Computed values

AlCr₂YO₆ [R3]
functional: PBEsol
cell volume per atom: 10 Å^3/atom

Zn₃CoLa [Pm3̄m], at 10 GPa
functional: r²SCAN
cell volume per atom: 18 Å^3/atom

B1 tantalum monocarbide, biaxially strained by -0.8% in the (001) plane
functional: r²SCAN
cell volume per atom: 11 Å^3/atom
experiment: unstrained TaC (Fm-3m): volume 11.04 Å³/atom (diffraction)

MgCd2HgTe4 [P3m1], P3m1 order with 40% unlike pairs
functional: LDA
cell volume per atom: 33 Å^3/atom

HgK₄P₂ [R3̄m]
functional: r²SCAN
cell volume per atom: 36 Å^3/atom
experiment: volume 35.78 Å³/atom (diffraction)

In2ScB2N5 [Cm]
functional: PBEsol
cell volume per atom: 11 Å^3/atom

InRh₂V₂ [I4/mmm]
functional: r2SCAN+D3(BJ)-ATM
cell volume per atom: 15 Å^3/atom

ZrSi₂O₆ [C222], at 5 GPa
functional: PBEsol
cell volume per atom: 16 Å^3/atom

InBa₅ [P4/mmm], -1% uniaxial strain parallel to [100]
functional: PET-OMat-S (machine-learned potential)
cell volume per atom: 56 Å^3/atom

Cu₇Ti [Fm3̄m]
functional: r²SCAN
cell volume per atom: 12 Å^3/atom

Zr₅Ge₃ [P6₃/mcm], biaxially strained by +1% in the (0001) plane
functional: PBEsol
cell volume per atom: 20 Å^3/atom

Sc2Ag2Cu2InGa [P-4m2]
functional: PBEsol
cell volume per atom: 16 Å^3/atom